Calculated properties

Calculations on ZrWV₂C₄ (space group C2/m) with DFT-HSE06 yield a computed band gap of 0.00 eV.
Calculations on SnSiP2 (space group I-42d) with TASK yield a computed band gap of 0.00 eV.
Calculations on ordered Mg₀.₂₅Hg₀.₇₅S₀.₅Se₀.₅ (space group Fmm2) with HLE16 yield a computed band gap of 1.20 eV.
With DFT-HSE06, we obtain for beta-stannous sulfide (space group Cmcm) (+2% (010) biaxial strain) a computed band gap of 1.17 eV. Experiment gives unstrained SnS (orthorhombic, Pnma) a band gap of 1.1 eV (approximate).
With SG4, we obtain for Hf₃Ti₃CoSb₂ (space group P6̄2m) (fixed Hf₃Zr₃CoSb₂ cell) a computed band gap of 0.00 eV.
With DFT-HSE06, we obtain for silicon monotelluride (space group Cmc2₁) (-0.75% axial strain in the [001] direction) a computed band gap of 0.87 eV. Experimentally, unstrained SiTe (amorphous) has an optical gap of 1.24 eV (mobility edge to mobility edge transition, pump-probe reflectivity).
Calculations on hexagonal Ni₃Sn (pressurized to 4 GPa) with DFT-r2SCAN yield a computed band gap of 0.00 eV. In the lab, Ni3Sn (P63/mmc) at ambient pressure shows a band gap of 0 eV (metallic, no gap).
With PBEsol+DMFT, we obtain for Heusler MnCo₂Si (+1% (111) biaxial strain) a computed band gap of 0.00 eV. In experiments on unstrained MnCo2Si (full-Heusler, Fm-3m), the band gap is 0 eV (metallic, no gap).
With DFT-HSE06, we obtain for BaSrLaBiO₆ (space group Cm) (fixed BaSrLaTaO₆ cell) a computed band gap of 3.78 eV.
Calculations on BiNS₂F₆ (space group Cmmm) (shear strain of +1.5% between the [100] and [010] directions) with HSE06+D3 yield a computed band gap of 3.07 eV.
With DFT-HSE06, we obtain for V₅ReRu₄ (space group P4/mmm) a computed band gap of 0.00 eV.
Calculations on WCo₇ (space group Fm3̄m) (+1% (001) biaxial strain) with DFT (LDA) yield a computed band gap of 0.00 eV.